First-principles data

Task: estimate the r²SCAN result for InVO$_{4}$ (indium orthovanadate) in No. 2 (spin polarisation off).
Answer: volume per atom 11.2 Å³ per atom
In experiments on InVO4 (Cmcm), the volume is 13.53 Å³/atom (diffraction).

Q: What does r2SCAN+rVV10 give for Ra2As in P-3m1?
A: The ρ is 5.11 g/cm3, the energy relative to competing phases is 61 meV atom⁻¹, the E$_{coh}$ is 3.07 eV atom⁻¹ and the total density of states (TDOS) at E$_{F}$ is 0.47 per eV per atom.

Q: What does r²SCAN give for HfTe3O8 in Ia-3?
A: The ΔH$_{f}$ is -1.80 eV atom⁻¹.

Task: estimate the r2SCAN+rVV10 result for Li2Tl3AgIn6Se12 in Cm.
Answer: volume per atom 25.3 Å³ per atom

Task: estimate the r2SCAN+rVV10 result for As6 Cd2 Mg1 O18 in No. 166.
Answer: bulk modulus 157 GPa

Q: What does r²SCAN give for Pd5 Se4 in No. 14?
A: The net magnetic moment μ is 0.00 Bohr magnetons per atom.

Task: estimate the r²SCAN result for Be3 Cu1 Sc1 Zn1 in No. 187.
Answer: bulk modulus 116 GPa

Task: estimate the r2SCAN+rVV10 result for C1 La1 N2 O2 Y1 in No. 55.
Answer: ρ 5.24 g/cm3, energy relative to competing phases 33 meV atom⁻¹ and E$_{coh}$ 6.87 eV atom⁻¹

Q: What does r²SCAN give for Ge12 Hf25 Pd3 in No. 162?
A: The volume per atom is 19.1 Å³ per atom.

Q: What does an optimally tuned hybrid (PBE-based) give for Dy4 O5 S1 in No. 164 (remark: 4f levels left out)?
A: The computed smallest vertical gap minus fundamental gap at the optimally tuned hybrid level is 0.21 eV, the optimally tuned short-range exact-exchange fraction is 33.6 % and the position variance ⟨r²⟩ − ⟨r⟩² of the tuning Wannier function is 2.22 Å².

Task: estimate the r2SCAN+rVV10 result for Cs4 N12 Zr9 in No. 147.
Answer: ΔH$_{f}$ -1.43 eV atom⁻¹

Task: estimate the r²SCAN result for Co1 Fe1 in No. 227.
Answer: bulk modulus 199 GPa
Measurements on Co1 Fe1 (Pm-3m) find a bulk modulus of 188 GPa (300 K).

Task: estimate the r²SCAN result for Ba1 S3 Th1 in No. 63.
Answer: ΔH$_{f}$ -2.37 eV atom⁻¹

Task: estimate the r2SCAN+D3 result for GdAs23Te12Se24 in Cm.
Answer: ΔH$_{f}$ -0.15 eV atom⁻¹

Task: estimate the r²SCAN result for Co2 Mn1 Sc1 in No. 225.
Answer: volume per atom 13.2 Å³ per atom

Task: estimate the PBEsol result for ordered Sn$_{0.5}$Si$_{0.5}$O$_{2}$ in No. 63.
Answer: ρ 4.94 g/cm3 and energy relative to competing phases 114 meV atom⁻¹

Q: What does r²SCAN give for BaSrGeO4 in Pnma?
A: The computed lowest direct bandgap is 4.84 eV.

Q: What does r2SCAN+rVV10 give for ZnSi2CN2 in P63mc?
A: The ρ is 4.36 g/cm3, the energy relative to competing phases is 71 meV atom⁻¹ and the E$_{coh}$ is 5.53 eV atom⁻¹.

Task: estimate the r2SCAN+rVV10 result for Si1 Te4 Y5 in No. 12.
Answer: shear modulus 38 GPa and Young's modulus of elasticity 95 GPa

Task: estimate the r²SCAN result for NaSr6O6F in R-3.
Answer: shear modulus 48 GPa and Young's modulus of elasticity 121 GPa

Task: estimate the r²SCAN result for W$_{2}$B (tungsten hemiboride) in No. 154.
Answer: shear modulus 177 GPa and Young's modulus of elasticity 454 GPa

Task: estimate the r²SCAN result for Gd2 Mg2 N1 O11 Si3 Y1 in No. 82.
Answer: ρ 5.38 g/cm3

Task: estimate the r2SCAN+U result for O10 Ti3 W2 in No. 14.
Answer: maximum atomic magnetic moment μ$_{max}$ 0.87 μ_B and magnetic polarization J 0.00 T

Q: What does the study of a defect (r2SCAN, against HSE06's band edges) give for interstitial H in perovskite SrHfS3 in Pnma?
A: The formation energy of the defect with the Fermi level at mid-gap, under growth conditions that favour it is 0.88 eV and the defect formation energy of interstitial hydrogen in the +1 charge state for E$_{F}$ at the top of the valence band is -0.28 eV.

Q: What does r²SCAN give for Ge18 Hf17 in No. 4?
A: The shear modulus is 65 GPa and the Young's modulus of elasticity is 167 GPa.

Task: estimate the r²SCAN result for a (0001)-oriented surface of Eu6 O12 Te1 in No. 148.
Answer: surface energy σ 0.83 J/m2

Q: What does r²SCAN give for M'-type dysprosium orthotantalate?
A: The volume per atom is 12.2 Å³ per atom.
Experimentally, DyTaO4 (P2/c) has a volume of 12.36 Å³/atom (diffraction).

Task: estimate the r²SCAN result for C2 Sc2 Ta1 in No. 164.
Answer: ρ 6.79 g/cm3, energy relative to competing phases -56 meV atom⁻¹, E$_{coh}$ 7.01 eV atom⁻¹ and total density of states (TDOS) at E$_{F}$ 0.29 per eV per atom

Q: What does r2SCAN+rVV10 give for Bi1 S3 Sc1 in No. 70?
A: The computed energy band gap is 1.94 eV.

Q: What does r²SCAN give for a (001)-oriented surface of La4 O28 Rb4 Re1 Sb1 Ta6 in No. 8?
A: The surface energy σ is 0.28 J/m2.

Q: What does r²SCAN give for MgRu3 in P-3m1?
A: The ΔH$_{f}$ is 0.09 eV atom⁻¹.

Q: What does LDA give for a neutral Zn vacancy in Zn23BeS23 in P1 (Zn-rich)?
A: The energy of formation is 0.44 eV.